Computed values

YCrO4 [I41/amd]
functional: r2SCAN0
lattice parameter a: 7.073 Å
c: 6.205 Å
measured: a = 7.089, c = 6.281 Å (zircon, 300 K, powder XRD)

pyrochlore Nd2Zr2O7
functional: revTPSS
lattice parameter a: 10.709 Å
measured: a = 10.66 Å (pyrochlore, single crystal, 6 K, neutron diffraction)

cubic Cs2SnBr6
functional: vdW-DF-cx
lattice parameter a: 10.795 Å
measured: a = 10.79 Å (J1_1 (K2PtCl6 type), diffraction)

phenakite (Be2SiO4)
functional: revPBE
lattice parameter a: 12.653 Å
c: 8.369 Å
measured: a = 12.472, c = 8.252 Å (phenacite)

LiCuVO4 [Imma]
functional: HSEsol
lattice parameter a: 5.582 Å
lattice parameter b: 5.709 Å
c: 8.688 Å
measured: a = 5.645, b = 5.8, c = 8.747 Å (X-ray diffraction, on the paper's own axes)

Na2SiO3 [Cmc21, #36]
functional: LAK
lattice parameter a: 10.464 Å
lattice parameter b: 6.036 Å
c: 4.777 Å
measured: a = 10.43, b = 6.02, c = 4.81 Å (diffraction, on the paper's own axes)

C15 HfZn2 [Fd-3m, #227]
functional: r2SCANh
lattice parameter a: 7.302 Å
measured: a = 7.32 Å (experimental value quoted from Drašner and Blažina)

cubic InAs [F-43m, #216]
functional: r²SCAN
lattice parameter a: 6.109 Å
measured: a = 6.058 Å (sphalerite, 298 K)